Compound & Symmetry & Case & Method & Remark & Result & measured \\
\hline
AlIn3P4 & P-4m2, No. 115 & - & PBEsol & - & atomic volume 24.0 Å³ per atom & - \\
Ti2LaNaS6 & Amm2, No. 38 & - & PBE & doubtful: the gap is so narrow that the bands may be inverted & CBM effective mass 0.70 m_0 & - \\
Mg3CdS4 & P-43m & -1.5% biaxial strain in the (111) plane & PBE0@PBE & - & computed Eg^dir 4.460 eV & - \\
TaO2 & P63/mmc, No. 194 & - & PBE+D3(BJ) & - & atomic volume 12.5 Å³ per atom & TaO2 (I41/a): volume = 11.31 Å³/atom (diffraction) \\
AlYO3 & C2/m, No. 12 & - & MACE-MPA-0+D3(BJ) (machine-learned potential) & - & E_form -3.35 eV per atom & AlYO3 (perovskite, Pnma): formation enthalpy = -1813.4 kJ/mol, or -3.7589 eV/atom (298 K) \\
Hg3PbS4 & R3m, No. 160 & - & PBE & doubtful: it includes the strain energy of another functional's geometry & E_form -0.33 eV per atom & - \\
Zn2MgCdSe4 & P-42m, No. 111 & +2.4% biaxial (110) strain at constant perpendicular cell length & HSE06@PBE & - & computed band-gap energy 1.84 eV & - \\
pyrochlore Ti2Yb2O7 & - & +4.5% biaxial (001) strain at constant perpendicular cell length & PBEsol & 4f levels left out & elastic strain energy 61.96 meV per atom; avg. in-plane stress (+ = tension) 18.32 GPa & - \\